First-principles data

compound & symmetry & functional & computed band gap [eV] & expt. \\
\hline
Sc2(SeO3)3 & P63/m & DFT-HSE06 & 5.71 & - \\
Sc8VSi7O28 & Cm & r²SCAN0 & 4.32 & - \\
Ga$_{17}$ScCa$_{18}$Se$_{18}$S$_{27}$ & P3m1 & DFT-HSE06 & 1.96 & - \\
Cd$_9$Cu$_2$La & I4$_1$/amd & DFT-r2SCAN & 0.00 & - \\
Zn$_4$MgY$_3$ & P4/mmm & r²SCAN+rVV10 & 0.00 & - \\
ordered BeSe$_{0.5}$S$_{0.5}$ & P$\bar{4}$m2 & DFT-HSE06 & 3.39 & - \\
orthorhombic antiperovskite Sr$_3$SiO & - & DFT-HSE06 & 0.76 & optical gap 0.84 eV (from a Tauc plot for a direct gap, at room temperature, by diffuse reflectance, on a pressed powder) \\
beta-Ga2Se3 & Cc & DD-r²SCANH with spin-orbit coupling & 2.36 & band gap 2.28 eV (optical absorption edge) \\
Nb$_2$Mg$_3$O$_8$ & C2/c & DFT-HSE06 & 5.43 & - \\
Sc3Sb & Cmcm & r²SCAN+rVV10 & 0.00 & - \\
GaCd$_2$LiS$_4$ & I$\bar{4}$2m & DFT-r2SCAN & 2.49 & - \\
Nb$_3$Se$_4$ & P6$_3$/m & DFT-r2SCAN & 0.00 & band gap 0 eV (a metal, no gap) \\
Cu$_2$La$_2$O$_5$ & Pbam & DFT-r2SCAN & 0.87 & - \\
Li3GdS3 & P-31m & DFT-HSE06 & 3.74 & - \\
Ag2SiS3 & P21/c & HSE06 with spin-orbit coupling & 2.51 & - \\
Mo$_2$BC & Cmcm & DFT-PBEsol & 0.00 & band gap 0 eV (a metal, no gap) \\
TlSe-type In$_{0.5}$Ga$_{0.5}$Te & - & DFT-HSE06 & 0.00 & - \\
CNS$_2$F$_5$ & P$\bar{1}$ & DD-RSH-CAM & 7.02 & - \\
Cd$_{16}$Bi$_8$Sb$_7$PO$_{48}$ & R3 & r²SCANh & 3.20 & - \\
ZrBa$_4$O$_6$ & R$\bar{3}$c & DFT-HSE06 & 4.58 & - \\
Sn$_8$Cd$_4$Be$_3$PdP$_{16}$ & I$\bar{4}$ & DFT-r2SCAN & 0.00 & - \\
arsenopyrite-type RuSbTe & P21/c & DFT-HSE06 & 1.51 & band gap 0.5 eV \\
CaCs$_2$H$_4$ & I4/mmm & an optimally tuned hybrid with spin-orbit coupling & 5.64 & - \\
orthorhombic LuLaO$_3$ & - & DFT-r2SCAN & 4.71 & optical gap 5.6 eV (perovskite) \\